compound & symmetry & case & method & remark & result & expt. \\
\hline
AlIn & Pmma, no. 51 & - & PBEsol & - & calculated bandgap energy 0.00 eV & - \\
alpha-Co$_2$Si & - & - & PBEsol+DMFT & - & largest local d moment surviving at long times in the paramagnet 0.264 Bohr magnetons; largest equal-time local magnetic moment of any d shell 1.397 Bohr magnetons & - \\
Ta$_2$O$_5$ & Cmmm, no. 65 & neutral potassium interstitial defect, pure-element reservoirs, 28-atom supercell & HSE06 & doubtful: it includes the strain energy of another functional's geometry & formation energy E$_f$ -0.67 eV & - \\
stannite Cu$_2$FeSnS$_4$ & - & (100) facet, 13.5 Å thick & PBEsol & not the ground state & nearest-neighbor distance averaged over all atoms 2.244 angstrom; film thickness (nucleus to nucleus) 13.14 angstrom; closest atom–atom distance 2.125 angstrom & - \\
MnCo$_5$Ga$_2$ & I4/mmm, no. 139 & (100) facet, 4.0 Å thick & PBEsol+DMFT & - & largest local d moment surviving at long times in the paramagnet 3.758 Bohr magnetons; largest equal-time local magnetic moment of any d shell 3.881 Bohr magnetons & - \\
Pd$_3$Cu$_3$In$_2$ & Pmmm, no. 47 & substitutional cadmium on the palladium site (site 2 of 3), site fraction 1/12 & SevenNet-l3i5 (machine-learned potential) & - & ΔE$_{sub}$ 1.09 eV & - \\
CoCrO$_4$ & C2/c, no. 15 & substitutional vanadium on the chromium site, site fraction 1/6 & r2SCAN & doubtful: the cells may be in different spin or electronic states, so their differences needn't come from the stated change & M$_{tot}$ per cell 11 Bohr magnetons; max. atomic spin moment m$_s$ 2.568 Bohr magnetons & - \\
CNdPRu$_2$ & Cmcm & - & PBEsol & - & mass density 8.819 g/cm3; nearest-neighbor distance averaged over all atoms 2.135 angstrom; unit-cell edge length a 3.832 angstrom; lattice parameter b 10.89 angstrom; lattice constant c 7.029 angstrom; mean bond length at the Nd site for 4-fold coordination 2.648 angstrom & - \\
PdAgZn$_2$ & Fm-3m, no. 225 & (110) facet, 8.7 Å thick & r2SCAN+D3(BJ) & doubtful & electronic DOS in a window of about ±0.2 eV centered on the Fermi energy 0.331 states/eV per atom & - \\
In$_3$SbTe$_2$ & P-3m1, no. 164 & (10-10) facet, 3.7 Å thick & r2SCAN & doubtful & work function 4.52 eV & - \\
beta-MoGe2 & I4/mmm & Cd substituting for Mo, 1 in 9 & r2SCAN & - & ΔE$_{sub}$ 3.35 eV & - \\
Ba2IrO4 & I4/mmm & Lu substituting for Ba, 1 in 10 & r2SCAN & - & electronic DOS in a window of about ±0.4 eV centered on the Fermi energy 0.425 states/eV per atom & - \\
Sr$_2$SnO$_4$ & P4$_2$/ncm, no. 138 & - & sX-LDA & - & calculated maximum gap around the Fermi energy 4.429 eV; calculated ε(lowest unoccupied) − ε(highest occupied) 4.429 eV & Sr2SnO4 (Cmce): optical gap = 4.6 eV (roughly, at an unstated temperature, by optical absorption) \\
ZrAuAl & F-43m, no. 216 & - & N12 & - & bulk modulus K 125 GPa & - \\
MoRuAl$_4$ & Cmmm, no. 65 & (100) facet, 6.8 Å thick & r2SCAN & - & γ$_{surf}$ 1.66 J m-2 & - \\
ZrIr$_2$In & P4/mmm, no. 123 & - & PBEsol & - & electronic DOS in a window of about ±0.4 eV centered on the Fermi energy 0.389 states/eV per atom & - \\
Mn$_5$Fe & P-6m2, no. 187 & - & WC & - & calculated bandgap energy 0.00 eV & - \\
Sc$_5$Co$_2$Au & Fmmm, no. 69 & substitutional nickel on the gold site, site fraction 1/4 & r2SCAN+rVV10 & - & electronic DOS in a window of about ±0.4 eV centered on the Fermi energy 0.933 states/eV per atom & - \\
Ti$_3$Sn$_5$O$_{16}$ & C2, no. 5 & - & rigid-ion Morse (force field) & - & average volume per atom 11.3 Å^3/atom & - \\
trigonal LaF$_3$ & - & substitutional bromine on the fluorine site (next to 8 F and 4 La), site fraction 1/18 & r2SCAN+rVV10 & - & calculated maximum gap around the Fermi energy 5.453 eV; calculated ε(lowest unoccupied) − ε(highest occupied) 5.453 eV & undoped LaF3 (P-3c1): band gap = 9.7 eV \\
RbScGeCl6 & P312 & neutral Cl vacancy, 27-atom cell, from the pure elements & PET-OMat-S (machine-learned potential) & - & formation energy E$_f$ 3.41 eV & - \\
cubic antiperovskite Ba$_3$SnO & - & substitutional arsenic on the oxygen site, site fraction 1/8 & r2SCAN & - & unit-cell edge length a 5.564 angstrom; avg. dopant–NN distance (6 neighbors) 2.985 angstrom; change in average atomic volume 5.464 % & - \\
SrPbPt$_2$F$_{12}$ & R-3m, no. 166 & - & PBEsol & - & calculated bandgap energy 2.16 eV & - \\
Ni$_6$Si$_7$Ge & Pm, no. 6 & - & r2SCAN & - & electronic DOS in a window of about ±0.4 eV centered on the Fermi energy 0.308 states/eV per atom; alloy formation enthalpy from the R-3m parent compounds Ni$_3$Si$_4$ and Ni$_3$Ge$_4$ 19.38 meV per atom & - \\
Mg$_6$In$_2$Ga & P-62m, no. 189 & - & HSE06 & - & calculated bandgap energy 0.00 eV & - \\
LiNbO3-type ZnTiO$_3$ & - & substitutional scandium on the zinc site, site fraction 1/8 & LDA & - & calculated maximum gap around the Fermi energy 2.872 eV; calculated ε(lowest unoccupied) − ε(highest occupied) 0.000 eV & undoped ZnTiO3 (R-3): band gap = 3.06 eV \\
WTiO$_4$ & Pmc2$_1$, no. 26 & substitutional fluorine on the oxygen site (next to 2 W), site fraction 1/16 & MS-PBEl & doubtful: the average over energy may be far from the value at the Fermi level itself, and can even change the other way & electronic DOS in a window of about ±0.4 eV centered on the Fermi energy 0.329 states/eV per atom & - \\
IrPTe & P213 & neutral Ir vacancy, 24-atom cell & OFR2 & - & calculated maximum gap around the Fermi energy 0.342 eV; calculated ε(lowest unoccupied) − ε(highest occupied) 0.000 eV & - \\
ScPd$_4$Au$_3$ & I4/mmm, no. 139 & (100) facet, 10.2 Å thick & HSE06 & - & calculated bandgap energy 0.00 eV & - \\
UO$_2$Br & - & 2D sheet & PBEsol & - & total magnetic moment per atom 0.25 μ_B/atom & - \\
Zr$_2$In & P6$_3$/mmc, no. 194 & - & r2SCAN+rVV10+SOC & - & average volume per atom 22.1 Å^3/atom & - \\
MgNi$_2$Si$_2$ & - & (100)-oriented film, about 11 Å thick, orientation given in the ordered crystal's axes, with scandium in place of the outermost magnesium & PBEsol & - & nearest-neighbor distance averaged over all atoms 2.337 angstrom; vertical height h between the lowest and highest atoms 9.978 angstrom; shortest interatomic distance between a substituted site and the remainder of the film 2.778 angstrom & - \\